Calculated properties

Q: What does PBEsol give for hafnium incorporated on the gallium sublattice in V2GaC MAX phase (1 out of 8)?
A: The average DOS within approximately ±0.4 eV of the Fermi level is 0.587 states/eV per atom.

Task: estimate the PBEsol0 result for monoclinic Sr2NbSbO7 (Cm, No. 8) (remark: doubtful: it includes the strain energy of another functional's geometry).
Answer: ΔH_mix relative to Sr2Nb2O7 (Cmc21) and Sr2Sb2O7 (Cmc21) -12.85 meV/atom

Task: estimate the PBEsol result for a (100) slab of tetragonal Hf2Au2In (P4_2/mnm, No. 136) (film thickness 11.2 Å).
Answer: work function 4.24 eV

Task: estimate the PBEsol result for a neutral tin vacancy (next to 4 Si) in trigonal ordered Si0.5Ge0.25Sn0.25 (P3m1, No. 156) (36 atoms per supercell).
Answer: calculated occupied-unoccupied gap 0.000 eV

Q: What does PBEsol give for monoclinic K2CdSbH (P2_1/m, No. 11)?
A: The frequency of the lowest Γ-point optical mode (negative values denote imaginary frequencies) is 51.25 cm^-1.

Q: What does rev-vdW-DF2 give for monoclinic antimony(III) telluride (C2/m, No. 12)?
A: The Voigt–Reuss–Hill shear modulus is 21.55 GPa, the modulus of elasticity (Hill average) is 53.55 GPa and the Poisson's ratio (Voigt–Reuss–Hill average) is 0.242.
In experiments on Sb2Te3 (R-3m), the shear modulus is 18 GPa (polycrystal, 300 K, resonant ultrasound) and the Young's modulus is 45 GPa (polycrystal, 300 K, resonant ultrasound).

Q: What does HSE06 give for tantalum incorporated on the tungsten sublattice (site 1 of 3) in hexagonal tungsten diselenide (P-6m2, No. 187) (1 out of 12)?
A: The calculated largest spacing between adjacent energy levels near the Fermi level is 1.054 eV and the calculated occupied-unoccupied gap is 0.000 eV.
As measured, WSe2 (P-6m2) has an optical gap of 1.67 eV (film, 1 layer, photoluminescence).

Q: What does r²SCAN give for a (001) slab of scheelite-type scandium vanadate (film thickness 13.2 Å)?
A: The specific surface energy is 0.70 J/m^2.

Task: estimate the BEEF-vdW result for a (110) slab of tetragonal ScTiNi2 (P4/mmm, No. 123) (film thickness 8.5 Å) (remark: doubtful: it includes the strain energy of another functional's geometry).
Answer: specific surface energy 1.44 J/m^2

Q: What does N12 give for the (100) surface of Mg2Zn2Al (P4/mbm) (16.5 Å film)?
A: The work function is 3.50 eV.

Task: estimate the MACE-MPA-0 (machine-learned potential) result for cadmium incorporated on the calcium sublattice in tetragonal Ca2PdZn4Si3 (P-4m2, No. 115) (1 out of 8).
Answer: substitution energy E_sub 2.28 eV

Task: estimate the r2SCAN+SOC result for the (010) surface of Ba2InPbP (P21/m) (7.1 Å film) (remark: doubtful: it includes the strain energy of another functional's geometry).
Answer: specific surface energy 0.63 J/m^2

Q: What does PBEsol give for tetragonal Sc4ZrN4 (I4/m, No. 87)?
A: The formation enthalpy is -1.84 eV atom⁻¹.

Q: What does GAM give for a (110) slab of B2 RhGa (film thickness 4.2 Å) (remark: doubtful: it includes the strain energy of another functional's geometry)?
A: The specific surface energy is 1.66 J/m^2.

Task: estimate the PBEsol result for Y2AuSi2 (P4/mbm).
Answer: frequency of the lowest Γ-point optical mode (negative values denote imaginary frequencies) 44.43 cm^-1

Q: What does HSE06 give for a (010) slab of monoclinic MgCu2SiSe3Te (Cm, No. 8) (film thickness 4.1 Å)?
A: The IP is 5.98 eV.